First-principles data

| Formula | Symmetry | Case | Method | Remark | Result | measured |
|---|---|---|---|---|---|---|
| anti-CdI2-type Ti2O | P-3m1 | - | DFT (PBE) | - | D(E) averaged from about 0.2 eV below to about 0.2 eV above E_F 0.364 states/eV per atom; mean carrier speed at the Fermi energy 3.772 10⁵ m/s | - |
| InBP₂ | R3m, rhombohedral | (11-20) surface plane, 5.4 Å film | optB88-vdW | - | IP 4.43 eV | - |
| TaW₂ | Fmmm, orthorhombic | (001) surface plane, 13.5 Å film | WC | - | D(E) averaged from about 0.2 eV below to about 0.2 eV above E_F 0.591 states/eV per atom | - |
| BiSbSeTe₂ | Pm, monoclinic | nanosheet, 2 layers | HSE06@PBE | - | calculated lowest direct band-gap energy E_dir 0.693 eV | - |
| Si₃Ge₃N₈ | R-3m, rhombohedral | - | DFT (PBE) | - | incompressibility 254 GPa | - |
| Li₂Mg₃As₂S | P4/mmm, tetragonal | P-for-S substitution (P_S), 1 in 4 | DFT (PBE) | - | unit-cell parameter a 3.828 Å; unit-cell edge length c 9.979 Å; average distance from the dopant site to its 6 nearest neighbors 2.569 Å; relative change in volume per atom 0.828 % | - |
| Ti | - | (0001) thin film, about 12 Å thick | AM05 | - | vacuum work function 3.28 eV | - |
| AlN | I4/mmm, tetragonal | neutral N self-interstitial (Nᵢ), under -2% of biaxial strain in the (001) plane, 32-atom cell | DFT (PBE) | - | calculated max. energy gap near E_F 3.412 eV; calculated HOMO-LUMO energy gap ΔE_HL 0.000 eV | undoped AlN (wurtzite, P63mc): band gap 6.23 eV |
| HfZrS₄ | C2/m, monoclinic | nanosheet, 1 layer | PBE0@PBE | - | IP 7.25 eV | - |
| Al₇P₄As₃ | R3m, rhombohedral | neutral missing P atom (v_P) (site 2 of 4), 42-atom cell | PBE+D3(BJ) | doubtful | total magnetic moment per cell 0.333 μ_B; maximum site-projected spin moment 0.077 μ_B | - |
| HgP4 | P21/c | (010) surface, 7.8 Å film | HSE06@PBE | - | calculated energy band gap 1.04 eV | - |
| BaSrPt₂Sb₆ | C2, monoclinic | neutral missing Pt atom (v_Pt) (site 1 of 2), 30-atom cell, from the pure elements | DFT (PBE) | - | energy of formation 1.03 eV | - |
| In₅AlP₄As₂ | Cm, monoclinic | Ge-for-P substitution (Ge_P) (site 2 of 3), 1 in 12 | DFT (PBEsol) | doubtful | energy of substitution 1.45 eV | - |
| GeSc2SeTe3 | Imm2 | (100) surface, 14.3 Å film | PW91 | - | calculated energy band gap 0.46 eV | - |
| InGaSTe | Pmn21 | (100) surface, 6.1 Å film | DFT (PBEsol) | - | surface energy 0.53 J m-2 | - |
| thortveitite-type Mn₂V₂O₇ | - | - | DFT (PBE) | not the ground state | unit-cell parameter a 6.440 Å; cell parameter along the b axis 8.740 Å; unit-cell edge length c 5.051 Å | a = 6.71, b = 8.726, c = 4.97 Å (on the paper's own axes) |
| MgAg | R-3m | (11-20) surface, 6.0 Å film | BLYP | - | vacuum work function 2.86 eV | - |
| HfZrC₂ | P4/mmm, tetragonal | (110) surface plane, 7.0 Å film | PW91 | - | vacuum work function 3.61 eV | - |
| TlSe | I4/mcm, tetragonal | - | DFT-LDA | - | unit-cell parameter a 7.799 Å; unit-cell edge length c 6.861 Å; mass per unit volume 9.019 g/cm³; ⟨d_NN⟩ 2.834 Å; min. internuclear distance 2.671 Å | a = 8.04, c = 7.01 Å (TlSe type), density 8.2 g/cm³ (tetragonal) |
| InAl₂GaO₆ | R3, rhombohedral | - | DFT (PBE) | doubtful | hole effective mass (harmonic mean over directions) 1.706 m_e | - |
| Mg₂ZnO₃ | P2/m, monoclinic | neutral Zn-on-Mg antisite defect (Zn_Mg) (site 3 of 3), 48-atom cell, from the pure elements | BLYP | - | energy of formation 3.14 eV | - |
| TiVFe2 | P4/mmm | (110) surface, 6.1 Å film | DFT (PBEsol) | - | magnetic moment 0.03 μ_B/atom | - |
| NbTi₃O₈ | Cmmm, orthorhombic | neutral missing Ti atom (v_Ti) (site 1 of 2), 24-atom cell | DFT-LDA | - | D(E) averaged from about 0.4 eV below to about 0.4 eV above E_F 0.477 states/eV per atom | - |
| 1T-PtSe2 | P-3m1 | sheet, 1 layer | optB88-vdW | - | IP 5.83 eV | - |
| Cd₃HgS₄ | Amm2, orthorhombic | Ag-for-Hg substitution (Ag_Hg), 1 in 4 | DFT (PBEsol) | - | energy of substitution 0.96 eV | - |
| Ge5Si3 | P3m1 | neutral Ge-on-Si antisite (site 3 of 3), 32-atom cell, Si-rich | MACE-MPA-0 (machine-learned potential) | - | energy of formation -0.03 eV | - |
| Ga2AlPAs2 | I-4m2 | (100) surface, 5.9 Å film | revPBE+D3 | - | electron affinity 4.77 eV | - |
| CdCl₂ | R-3m, rhombohedral | nanosheet, 3 layers | r2SCAN meta-GGA | - | IP 8.34 eV | - |
| NiAs | - | (10-10) thin film, about 9 Å thick, with Bi for the outermost As | DFT-LDA | - | D(E) averaged from about 0.2 eV below to about 0.2 eV above E_F 0.731 states/eV per atom | - |
| Ga₂AlN₃ | P3m1, trigonal | Sn-for-Al substitution (Sn_Al) (site 2 of 2), 25% Sn | HSE06 hybrid DFT | - | calculated max. energy gap near E_F 0.977 eV; calculated HOMO-LUMO energy gap ΔE_HL 0.000 eV | Ga2AlN3 (alloy, P63mc): band gap 4.09 eV (film, photoluminescence peak) |
| GaAlN₂ | Pmc2₁, orthorhombic | Sn-for-Ga substitution (Sn_Ga), 1 in 8 | PBE+D3(BJ) | doubtful: it includes the strain energy of another functional's geometry | energy of substitution 3.61 eV | - |
| SrRu2As2 | I4/mmm | (100) surface, 8.3 Å film | r²SCAN+SOC | doubtful: it includes the strain energy of another functional's geometry | surface energy 1.50 J m-2 | - |